Simulation summary

Compound; Symmetry; Method; Remark; Bulk modulus K [GPa]; experiment
TiNiAl4 intermetallic; Amm2, orthorhombic; PET-OMat-S (machine-learned potential); -; 111; -
gallium iron oxide GaFe3O6; R3, rhombohedral; PET-OMat-S (machine-learned potential); -; 188; -
HfScGaAl intermetallic; Imma, orthorhombic; MACE-MPA-0 (machine-learned potential); -; 92; -
MgTiO3 (magnesium titanate); C2/m, monoclinic; rigid-ion Morse (force field); doubtful: it relaxed to a cell whose proportions differ from the given one's by over 8%; 99; MgTiO3 (R-3): bulk modulus = 161 GPa (single crystal, high-pressure single-crystal X-ray diffraction)
titanium iridium silicide TiIrSi2; P2_1/m, monoclinic; PET-OMat-S (machine-learned potential); -; 165; -
ordered Cd0.5Hg0.5S0.75Se0.25; Pmm2, orthorhombic; Stillinger-Weber (force field); -; 61; -
ordered MgTe0.375S0.125Se0.5; R-3m, rhombohedral; PBEsol; -; 59; -
Sn3SiGe2C6; Cm, monoclinic; PBE; -; 146; -
ordered Cd2.5Zn0.5PAs; Cmmm, orthorhombic; PET-OMat-S (machine-learned potential); -; 30; -
manganese cadmium vanadium oxide MnCdV2O7; C2, monoclinic; r2SCAN; not the ground state; 95; -
ZrTaCN; P3m1, trigonal; MACE-MPA-0 (machine-learned potential); -; 282; -
L12 PtAu3; -; EAM (force field); -; 141; -